Computed values

According to r2SCAN meta-GGA, tetragonal TiTaMo2 [No. 99] has a V/N of 16.4 A^3/atom. According to rVV10, Ti2Br4ICl [Pm] has a V/N of 29.0 A^3/atom. According to MACE-MPA-0 (machine-learned potential), BaPbNb2O6 [P4/mmm] has a V/N of 14.2 A^3/atom. At the PET-OMat-S (machine-learned potential) level, cubic MoCoSi [No. 216] shows a V/N of 14.2 A^3/atom. At the DFT (PBEsol) level, monoclinic Mg3HfTiMnN6 [No. 5] shows a V/N of 9.9 A^3/atom. According to r2SCAN+D3(BJ)-ATM, tetragonal La2Y2Ge2O [No. 139] has a V/N of 24.2 A^3/atom. At the PET-OMAD-S (machine-learned potential) level, Sc4TiIr5 [P4/mmm] shows a V/N of 15.9 A^3/atom. At the HSE06 hybrid DFT level, vacancy-ordered double perovskite Rb2ZrCl6 [Fm-3m] shows a V/N of 30.9 A^3/atom. When it is measured, the volume is 29.29 Å³/atom (diffraction). At the DFT (PBEsol) level, cubic Zr2C [Fd-3m] shows a V/N of 16.9 A^3/atom. At the DFT (PBEsol) level, monoclinic Sr3Au2Ga4 [No. 12] shows a V/N of 23.9 A^3/atom. According to DFT (PBEsol), tetragonal Ti4Ru5Ga [No. 123] has a V/N of 14.0 A^3/atom. According to HSE06 hybrid DFT, orthorhombic Cu2Au2In5Sn3 [No. 42] has a V/N of 23.0 A^3/atom. At the r2SCAN meta-GGA level, Nb6VPt [I4/mmm] shows a V/N of 17.1 A^3/atom. At the r2SCAN+SOC level, orthorhombic In2SnGeGa2Te6 [No. 38] shows a V/N of 28.9 A^3/atom. According to DFT (PBEsol), cubic Rb2MnI6 [No. 225] has a V/N of 37.6 A^3/atom. At the r2SCAN meta-GGA level, orthorhombic La2In [No. 62] shows a V/N of 33.0 A^3/atom. At the SevenNet-l3i5 (machine-learned potential) level, hexagonal Ba2CuZn [No. 194] shows a V/N of 39.4 A^3/atom. At the PET-MAD-S 1.6 (machine-learned potential) level, trigonal Ta2W9Mo [No. 164] shows a V/N of 16.2 A^3/atom. According to BEEF-vdW, tetragonal Sr4CaCdPNBi2 [No. 99] has a V/N of 31.5 A^3/atom. According to rev-vdW-DF2, CuCl4 [C2/m] has a V/N of 25.7 A^3/atom. At the DFT (PBEsol) level, In3AlGa2P6 [Cm] shows a V/N of 22.7 A^3/atom. According to r2SCAN meta-GGA, orthorhombic La3Y2Sc4Ga6 [No. 22] has a V/N of 25.3 A^3/atom. At the r2SCAN meta-GGA level, BaRa3Te4 [Pm-3m] shows a V/N of 47.0 A^3/atom. According to r2SCAN+D3(BJ), triclinic ZrS2I2 [No. 2] has a V/N of 31.0 A^3/atom.